Calculations on V11Mo (Immm) with LDA yield a computed bandgap energy of 0.00 eV.
Calculations on Na4TeO5 (I4, no. 79) (keeping the Ag4TeO5 lattice) with HISS yield a computed bandgap energy of 4.30 eV.
With HSE06, we obtain for GaPbBi2 (Fm-3m, no. 225) a computed bandgap energy of 0.00 eV.
With HSE06+D3(BJ), we obtain for RnF3 (P21/c) (on the lattice of XeF3) a computed bandgap energy of 4.23 eV.
With TASK, we obtain for MoPd2Ag (P4/mmm, no. 123) (at a pressure of 16 GPa) a computed bandgap energy of 0.00 eV.
With HISS, we obtain for UAsS (I4/mmm, no. 139) a computed bandgap energy of 0.00 eV. Experiment gives UAsS (P4/nmm) a band gap of 0 eV (a metal, no gap).
With HSE06, we obtain for CaIn2BaCl6 (R3) (on the lattice of CaIn2PbCl6) a computed bandgap energy of 4.44 eV.
With r2SCAN+rVV10, we obtain for Cu2PtNiAl4 (Pmmm, no. 47) a computed bandgap energy of 0.00 eV.
With HSE06, we obtain for Ag7Ga (Pmmm) a computed bandgap energy of 0.00 eV.
Calculations on LaSb (Pm-3m, no. 221) (keeping the LaAs lattice) with r2SCAN yield a computed bandgap energy of 0.00 eV. As measured, unstrained LaSb (NaCl type, Fm-3m) has a band gap of 0 eV (a metal, no gap).
Calculations on Sc3Zr2N4 (R-3m, no. 166) with AM05 yield a computed bandgap energy of 0.00 eV.
With HSE06, we obtain for PbGe2F6 (C2/m, no. 12) a computed bandgap energy of 4.34 eV.
Calculations on YTaN2O (P4mm, no. 99) (keeping the LaTaN2O lattice) with PBEsol yield a computed bandgap energy of 0.71 eV. In the lab, unstrained YTaN2O (alloy, Pnma) shows a band gap of 2.1 eV (diffuse reflectance).
Calculations on Sc10MnRu (P-1) with HSE06 yield a computed bandgap energy of 0.00 eV.
Calculations on Ga5N2P2As (F222) with HSE06 yield a computed bandgap energy of 1.35 eV.
Calculations on PdCu2Te6 (P-31m) (+1.5% biaxial strain in the (0001) plane) with LDA yield a computed bandgap energy of 0.00 eV.